Simulation summary

Crystal	Symmetry	Case	Method	Remark	Result	lab value
ZnSiO3	Ibam	-	r2SCAN+D3(BJ)-ATM	-	mean electronic dielectric constant ε∞ 2.566; long-wavelength index of refraction (isotropic average) 1.602	ZnSiO3 (amorphous): refractive index 1.65 (at 589 nm)
Ca2PdCuN2	Pmmm	-	LDA	-	N(E) within ~0.2 eV of EF 0.385 states/eV per atom	-
SrMgAg	P4/nmm	on the lattice of SrMgZn	r2SCAN+SOC	-	computed E_gap 0.00 eV	-
InScCs2Te4	C2	-	r2SCAN	-	ΔHf -1.18 eV per atom	-
AlNi6Zr	P4/mmm	(110) plane strained biaxially by -1.5%	PBEsol	-	volume 11.5 Å³/atom	-
Ga2O3	R-3	at p = 3 GPa	PBEsol	-	static εr 14.3	Ga2O3 (C2/m) at ambient pressure: static permittivity 10 (approximate)
Ag3CaSi	I4mm	-	r2SCAN	-	N(E) within ~0.2 eV of EF 0.420 states/eV per atom; unscreened plasma energy averaged over polarisation directions 5.329 eV; ħω_p,ab 5.093 eV; c-axis Drude plasma frequency 5.772 eV; product of resistivity and electron mean free path, averaged over directions 13.22 10⁻¹⁶ Ω m²; ρ0λ within the basal plane 13.51 10⁻¹⁶ Ω m²	-
SnGeO4	I-4m2	-2.4% equibiaxial strain in (001), other strain components zero	PBEsol	-	energy relative to the unstrained structure 18.48 meV atom⁻¹; avg. in-plane stress (+ = tension) -10.55 GPa	-
KLiSO4	I-4	-	SevenNet-l3i5 (machine-learned potential)	-	volume 16.5 Å³/atom	KLiSO4 (P63): volume 14.12 Å³/atom (diffraction)
PbCoNb	F-43m	same cell size and shape as NbIrPb	HSE06	without LO-TO splitting	top zone-centre optical mode 201 1/cm	-
Ru3Ti3C2N4	P3m1	-	MACE-MPA-0 (machine-learned potential)	-	lowest zone-centre optic mode frequency (negative when imaginary) -86.35 1/cm	-
TiAuGa	F-43m	-3.6% biaxial strain in the (001) plane, other dimensions held	TPSSh	-	computed E_gap 1.00 eV	-
AlNi2Pd	P4/mmm	uniaxially strained by -1% along [001]	HSE06	-	total magnetic moment per atom 0.32 μB/atom	-
Co3Si	Pm-3m	(111) plane strained biaxially by -0.75%	SevenNet-l3i5 (machine-learned potential)	without LO-TO splitting	top zone-centre optical mode 306 1/cm	-
Al3In2N5	R-3m	uniaxially strained by +1% along [11-20]	PET-OMAD-S (machine-learned potential)	-	volume 10.0 Å³/atom	-
In5P4As	I-4m2	-	GFN1-xTB (tight binding)	-	lowest zone-centre optic mode frequency (negative when imaginary) 32.66 1/cm	-
AgF3	P6322	-	HSE06	-	volume 14.0 Å³/atom	-
rock-salt HfN	Fm-3m	-2.4% uniaxial strain along [111]	HSE06	-	volume 11.4 Å³/atom	unstrained HfN (Fm-3m): volume 11.53 Å³/atom (diffraction)
TlCuSe2	I-42d	-	SevenNet-0 (machine-learned potential)	-	volume 26.6 Å³/atom	volume 24.81 Å³/atom (diffraction)
RbLaAu2Br6	R3	-	EV93	-	electron effective mass 0.33 m₀	-
Ir5Pt	Cmmm	+1% biaxial strain in the (001) plane	r2SCAN	-	lowest zone-centre optic mode frequency (negative when imaginary) 99.02 1/cm	-
BiLuLi2Te4	P2/m	-	BEEF-vdW	doubtful	electron effective mass 0.24 m₀	-
Mo7Ti	P4/mmm	(001) plane strained biaxially by -2%	r2SCAN	-	lowest zone-centre optic mode frequency (negative when imaginary) 157.7 1/cm	-
Ga2In2P2SbAs	P2	-	HSE06	-	ΔHf -0.31 eV per atom	-
BaGeF6	Fm-3m	-	revTPSS	-	ΔHf -3.08 eV per atom	-
LaBa3O4	C2/m	(001) plane strained biaxially by -3%	PBEsol	-	volume 18.6 Å³/atom	-
AlLiS2	R-3m	-	HSE06	-	volume 15.7 Å³/atom	-
CsSbS2	R3m	-	PBEsol+D3(BJ)	-	volume 27.2 Å³/atom	CsSbS2 (P21/c): volume 32.64 Å³/atom (diffraction)
InCsO2	R-3m	-	r2SCAN	without LO-TO splitting	top zone-centre optical mode 463 1/cm	-
SiN2	Pa-3	+2.4% biaxial strain in the (001) plane	r2SCAN	-	computed E_gap 5.43 eV	-
SnHgCs2S4	C2	-	PBEsol	-	isotropic shear modulus μ (Hill approximation) 8.54 GPa; Young's modulus E in the Hill approximation 22.84 GPa; VRH Poisson's ratio 0.338; longitudinal wave velocity of the polycrystalline aggregate 2.723 km/s; aggregate shear-wave velocity VS 1.347 km/s	-
LiYCl4	C2/m	+2% uniaxial strain along [010], other dimensions held	r2SCAN+D3(BJ)-ATM	-	energy relative to the unstrained structure 1.718 meV atom⁻¹; σ_uniaxial (tensile > 0) 1.078 GPa	-